Computed values

r2SCAN+rVV10 gives Mg4ZnO4(OH)2 (space group P-3m1) a mean atomic volume of 8.8 Å^3/atom.
r2SCAN gives tetragonal TlInTe2 (space group I4/mcm) a mean atomic volume of 34.1 Å^3/atom. As measured, it has a volume of 32.38 Å³/atom (diffraction).
a learned potential, which relaxed it where DFT didn't gives Mg4Tl5Tm (space group P4/m, tetragonal) a MLIP-optimized volume of 23.51 Å^3/atom, an energy of formation from structural optimisation using only a machine-learning force field of -0.174 eV per atom and a distance to the convex hull for the structure optimised solely with a machine-learnt potential of 23 meV atom⁻¹.
r2SCAN+rVV10 gives TaOF3 (space group Cmcm) an E_form of -3.44 eV per atom.
r2SCAN+rVV10 predicts that CaLi2Se4Si (space group I-4, tetragonal) has a mean atomic volume of 25.7 Å^3/atom.
r2SCAN+rVV10 predicts that AgLiO2 (space group Imm2, orthorhombic) has a density of 5.05 g cm⁻³, an E_compound − E_competing phases of 80 meV atom⁻¹ and a cohesive energy of 3.47 eV per atom.
r2SCAN+U gives F6Fe2Na (space group P2, monoclinic) a magnetic moment of 0.00 μB per atom.
r2SCAN+U predicts that CoF4Rb (space group P21/c, monoclinic) has an E_form of -2.52 eV per atom.